First-principles data

1T-hafnium(IV) selenide (P-3m1, No. 164), nickel dopant on a hafnium site (Ni_Hf), substituted fraction x = 1/18 / r²SCAN / calculated max. energy gap near EF 0.316 eV / calculated E_gap (HOMO-LUMO) 0.316 eV [experimental value: undoped HfSe2 (P-3m1): band gap = 1.1 eV]
Sn2ZnCd3O8 (Imm2, No. 44), neutral antisite zinc on the cadmium sublattice (Zn_Cd) (4-fold site), 28 atoms per supercell / DD-r2SCANH / calculated max. energy gap near EF 2.912 eV / calculated E_gap (HOMO-LUMO) 2.912 eV
KHgC3N3S3 (P21/m), Ge substituting for C (site 3 of 3), 1 in 12 / MS1 / calculated max. energy gap near EF 1.701 eV / calculated E_gap (HOMO-LUMO) 1.701 eV
Zn6S5Se (C222, No. 21), gallium dopant on a zinc site (Ga_Zn) (next to 4 S), substituted fraction x = 1/12 / r2SCAN+D3(BJ) / calculated max. energy gap near EF 2.088 eV / calculated E_gap (HOMO-LUMO) 0.000 eV
Cr2CaSe4 (P2/m, No. 10), vanadium dopant on a chromium site (site 2 of 2), substituted fraction x = 1/8 / evGW0@r2SCAN / calculated max. energy gap near EF 1.701 eV / calculated E_gap (HOMO-LUMO) 1.701 eV
Al5InP2Sb4 (Cm, No. 8), gallium dopant on an aluminum site (Ga_Al) (site 2 of 5), doped with 20% gallium / HSEsol / calculated max. energy gap near EF 0.638 eV / calculated E_gap (HOMO-LUMO) 0.638 eV
W2SSe3 (Pmm2, No. 25) / M05-2X / calculated max. energy gap near EF 3.430 eV / calculated E_gap (HOMO-LUMO) 3.430 eV
NiTiO3 (nickel titanium trioxide) (R3c, No. 161), arsenic dopant on an oxygen site (As_O), substituted fraction x = 1/24 / HSE06 (remark: not the ground state) / calculated max. energy gap near EF 1.398 eV / calculated E_gap (HOMO-LUMO) 1.398 eV / total spin moment per cell 15 μB / largest single-site spin moment (m_max) 1.741 μB
Ga7InAsP7 (Pm, No. 6), mid pair / HSE06 / calculated max. energy gap near EF 2.023 eV / calculated E_gap (HOMO-LUMO) 2.023 eV
SnTeS4, 2D sheet / rMS-RPBEl / calculated max. energy gap near EF 1.052 eV / calculated E_gap (HOMO-LUMO) 1.052 eV
Ge5Si7 (Pm, No. 6) / HSE06 / calculated max. energy gap near EF 0.909 eV / calculated E_gap (HOMO-LUMO) 0.909 eV
Sn3O4 (tritin tetraoxide) (P2_1/c, No. 14), silicon dopant on a tin site (Si_Sn) (3-fold site), substituted fraction x = 1/12 / r²SCAN / calculated max. energy gap near EF 1.425 eV / calculated E_gap (HOMO-LUMO) 1.425 eV [experimental value: Sn3O4 (P21/c): band gap = 2.46 eV (powder, nanostructure, UV-vis diffuse reflectance)]
In2CuAgSe2Te2 (C2, No. 5), bismuth dopant on a tellurium site (Bi_Te), substituted fraction x = 1/8 / HSE06 (remark: doubtful: a hybrid seldom loses a moment, so this one has probably kept a false state from its start) / calculated max. energy gap near EF 0.241 eV / calculated E_gap (HOMO-LUMO) 0.000 eV / total spin moment per cell 0.000 μB / largest single-site spin moment (m_max) 0.000 μB
wolframite-type magnesium molybdate, silver dopant on a molybdenum site (Ag_Mo), doped with 12.5% silver / HSE06 / calculated max. energy gap near EF 1.060 eV / calculated E_gap (HOMO-LUMO) 0.959 eV / total spin moment per cell 1 μB / largest single-site spin moment (m_max) 0.516 μB [experimental value: MgMoO4 (C2/m): optical gap = 4.97 eV (the energy at which the edge's Urbach tails converge, from 100 to 500 K, by optical absorption, on a single crystal)]
AlNaP2Se6, 2D sheet / evGW0@r2SCAN / calculated max. energy gap near EF 4.319 eV / calculated E_gap (HOMO-LUMO) 4.319 eV
Bi2AuK5 (R-3m, No. 166) / B1WC / calculated max. energy gap near EF 1.029 eV / calculated E_gap (HOMO-LUMO) 1.029 eV